Calculated properties

With PBE+U, we obtain for GdFe12C6 (space group R-3m) a highest spin magnetic moment among all atomic sites of 6.890 μB.
With PET-MAD-S 1.6 (machine-learned potential), we obtain for MnVP2 (space group Pmn21) a V/N of 12 Å3/atom.
Calculations on Al2B4N3As3 (space group P3m1) with PBE+rVV10L (remark: doubtful: it includes the strain energy of another functional's geometry) yield a ΔE_f of 0.2 eV/atom.
Calculations on YbMg₂SbBi (space group P3m1) (-0.75% uniaxial strain along [0001]) with GGA-PBE (remark: doubtful) yield a c-axis length of 7.548 Å and a maximum distance from Mg to its first-shell neighbors of 3.365 Å.
With GGA-PBE, we obtain for KMgSb (space group P4/nmm) a lowest q = 0 optical phonon frequency ν_opt (minus sign if imaginary) of 73.41 cm-1.
Calculations on SnIn₂S₂Te₂ (space group I4̄m2) with DFT-LDA yield a V/N of 26 Å3/atom.
With SevenNet-0 (machine-learned potential), we obtain for VTaGe2Si2 (space group C2) a ΔE_f of -0.3 eV/atom.
With GGA-PBE, we obtain for Pb2TiSnO6 (space group P4/mmm) a V/N of 13 Å3/atom.
With GGA-PBE, we obtain for Si3C2 (space group Imm2) (at 15 GPa) a DOS near E_F (about ±0.2 eV) of 0.158 states/eV per atom.
With GGA-PBE, we obtain for WO3 (space group Cmcm) (+2.4% biaxial strain in the (010) plane, other dimensions held) an average nearest-neighbor distance of 1.835 Å, a distance from oxygen to the closest atom in its first coordination shell of 1.797 Å and a maximum distance from O to its first-shell neighbors of 1.950 Å.
With GGA-PBEsol, we obtain for CuAu-ordered Al₀.₅In₀.₅As (+1.2% biaxial strain in the (001) plane) a calculated minimum direct band gap of 0.607 eV.
Calculations on a two-dimensional structure of AuBr with r2SCAN meta-GGA yield a VBM depth below vacuum of 5.6 eV.
With optB88-vdW, we obtain for Sb₂S₃ (space group R3̄m) a calculated minimum direct band gap of 0.219 eV. When Sb2S3 (Pnma) is measured, the smallest direct gap is 1.72 eV (single crystal, optical absorption).
With HSE06 hybrid DFT, we obtain for a two-dimensional structure of CoMoS₂Se₂ a calculated band gap E_g of 0.0 eV.
With r²SCAN+rVV10, we obtain for WVS₂Te₂ (space group P3m1) a net spin moment of 0.1 μB/atom.
With GGA-PBEsol, we obtain for Al₅BN₆ (space group R3) (+1.2% uniaxial strain along [0001]) a lattice parameter a of 5.232 Å, a c-axis length of 14.70 Å, a theoretical density of 3.286 g/cm^3, an average nearest-neighbor distance of 1.763 Å, a distance from boron to the closest atom in its first coordination shell of 1.641 Å and a maximum distance from B to its first-shell neighbors of 1.669 Å.
With GGA-PBE, we obtain for VNb3N4 (space group R-3m) (at 4 GPa) a DOS near E_F (about ±0.2 eV) of 0.610 states/eV per atom.
With r2SCAN meta-GGA, we obtain for ordered In₀.₅Ga₀.₂₅Al₀.₂₅P (space group P4̄m2) a ΔE_f of -0.5 eV/atom.
With DFT-LDA, we obtain for rutile TiO₂ (space group P4₂/mnm) (+3% biaxial strain in the (100) plane, other dimensions held) a calculated band gap E_g of 1.7 eV. When unstrained TiO2 (rutile, P42/mnm) is measured, the band gap is 3.05 eV (crystalline).
Calculations on Hf₅CuSn₃ (space group P6₃/mcm) (+1% biaxial strain in the (0001) plane) with r2SCAN meta-GGA yield a V/N of 21 Å3/atom.
Calculations on B20 FeSi with r²SCAN+SOC yield a calculated band gap E_g of 0.3 eV. Measurements on FeSi (P213) find a band gap of 0.07 eV (cubic B20, single crystal, 10 K, infrared reflectivity with Kramers-Kronig analysis).
With DFT-LDA, we obtain for TiSi₅N₈ (space group I4̄) (remark: doubtful) a hole eff. mass (directional harmonic avg.) of 1.638 m₀.
With GGA-PBEsol, we obtain for CaVAsO6 (space group Cm) (remark: doubtful) a hole eff. mass (directional harmonic avg.) of 6.108 m₀.
Calculations on a two-dimensional structure of Zr₃SnS₈ with GGA-PBE yield a calculated band gap E_g of 0.0 eV.
Calculations on K₆MnCl₈ (space group Fm3̄m) with PET-OMat-S (machine-learned potential) yield a longitudinal sound velocity v_l (polycrystalline) of 3.801 km/s, a polycrystalline shear wave velocity of 2.140 km/s and an elastic Debye temperature θ_D of 221.1 K.
With GGA-PBEsol, we obtain for CuZr (space group Pm-3m) (-2% biaxial strain in the (111) plane) a V/N of 16 Å3/atom.
With rVV10, we obtain for In₂CdSnO₄ (space group P4mm) a theoretical density of 6.012 g/cm^3, an average nearest-neighbor distance of 2.230 Å, a lattice parameter a of 3.991 Å, a c-axis length of 9.102 Å and an avg. NN distance at the In site (4 neighbors) of 2.243 Å.
Calculations on tetragonal HfO₂ with GGA-PBE yield a V/N of 11 Å3/atom. As measured, HfO2 (P21/c) has a volume of 11.53 Å³/atom (diffraction).
With HSE06 hybrid DFT, we obtain for scheelite-type AgTcO₄ a calculated minimum direct band gap of 2.925 eV.
Calculations on CdFe2O4 (space group I41/amd) (+1% biaxial strain in the (001) plane) with GGA-PBE (remark: doubtful: the gap is so narrow that the bands may be crossed or inverted) yield a calculated minimum direct band gap of 0.059 eV. When CdFe2O4 (alloy, Fd-3m) is measured, the smallest direct gap is 2.1 eV (film, 130 nm, optical absorption).
With GGA-PBE, we obtain for Ti₂AlN MAX phase (-2.4% biaxial strain in the (0001) plane) a strain component in the direction normal to (0001) of 1.469 %.
With MACE-MPA-0 (machine-learned potential), we obtain for Hf₃Nb₂Cr₃N₈ (space group Pm) (remark: without LO-TO splitting) a highest-frequency Γ mode without LO–TO splitting of 527 cm-1.